{"formula": "(0 1 0)-oriented orthorhombic ordered Sc₀.₅Al₀.₅N surface", "sg": "Pmmn", "case": "film thickness 10.9 Å", "xc": "r2SCAN meta-GGA", "IP [eV]": 4.13}
{"formula": "tetragonal Cd₄YSbSO₃", "sg": "P4mm", "xc": "DFT (PBE)", "calculated energy band gap [eV]": 0.00}
{"formula": "(0 0 1)-oriented orthorhombic VTa₂C₃ surface", "sg": "Immm", "case": "film thickness 18.6 Å", "xc": "r2SCAN meta-GGA", "remark": "doubtful: it includes the strain energy of another functional's geometry", "specific surface energy [J/m2]": 3.61}
{"formula": "(112̄0)-oriented trigonal ordered Zn₀.₅Hg₀.₅S₀.₅Se₀.₅ surface", "sg": "P3m1", "case": "film thickness 4.1 Å", "xc": "HSE06 hybrid DFT", "calculated smallest direct gap [eV]": 2.987}
{"formula": "spinel Ga₂MgO₄", "xc": "DFT (PBEsol)", "highest Γ-point phonon frequency of the simulation cell [1/cm]": 678.7}
{"formula": "(0 1 0)-oriented orthorhombic FeSb₂ surface", "sg": "Pnnm", "case": "film thickness 9.6 Å", "xc": "DFT (PBEsol)", "remark": "doubtful", "vacuum work function [eV]": 4.68}
{"formula": "tetragonal ordered Ga₀.₅Al₀.₅N", "sg": "P4/mmm", "xc": "DFT (PBEsol)", "atomic volume [Å^3/atom]": 8.9}
{"formula": "orthorhombic W₂TeMoO₁₂", "sg": "Pmmm", "xc": "DFT (PBEsol)", "mean bond length at the Te site for 6-fold coordination [Å]": 1.901}
{"formula": "8H-SiC", "sg": "P63mc", "case": "Ga substituting for Si (site 3 of 4), 12.5% Ga", "xc": "r2SCAN meta-GGA", "unit-cell parameter a [Å]": 3.087, "c [Å]": 20.49, "average of the 4 shortest interatomic distances from the doping site [Å]": 2.005, "atomic volume change ΔΩ/Ω_0 [%]": 2.381}
{"formula": "TeCrO6", "sg": "Pm", "case": "sheet, 2 layers", "xc": "DFT (PBE)", "remark": "doubtful", "calculated smallest direct gap [eV]": 0.646}
{"formula": "Sn2Ge2SeS3", "case": "sheet", "xc": "DFT-LDA", "remark": "doubtful: it includes the strain energy of another functional's geometry", "mixing enthalpy ΔH_mix with respect to SnGeSe₂ and SnGeS₂ in the same 2D structure [meV/atom]": 17.58}
{"formula": "BiSb₅Se₉", "case": "isolated sheet", "xc": "PET-MAD-S 1.6 (machine-learned potential)", "formation energy [eV/atom]": -0.28}
{"formula": "NbMoC2", "sg": "P-3m1", "case": "Ta substituting for Nb, 11.1% Ta", "xc": "r2SCAN meta-GGA", "density of states N(E) averaged over approximately E_F ± 0.4 eV [states/eV per atom]": 0.585}
{"formula": "monoclinic ordered SnS₁.₅Se₀.₅", "sg": "Pm", "case": "isolated sheet, 2-layer stack", "xc": "HSEsol", "calculated smallest direct gap [eV]": 1.752}
{"formula": "monoclinic ordered Zr₀.₅Ti₀.₅Si₂", "sg": "C2/m", "xc": "SevenNet-0 (machine-learned potential)", "formation energy [eV/atom]": -0.61}
{"formula": "MnP-type NiSi", "sg": "Pnma", "xc": "DFT (PBE)", "unit-cell parameter a [Å]": 5.197, "length of lattice vector b [Å]": 3.341, "c [Å]": 5.631, "experimental value": "a = 5.173, b = 3.338, c = 5.605 Å (diffraction, on the paper's own axes)"}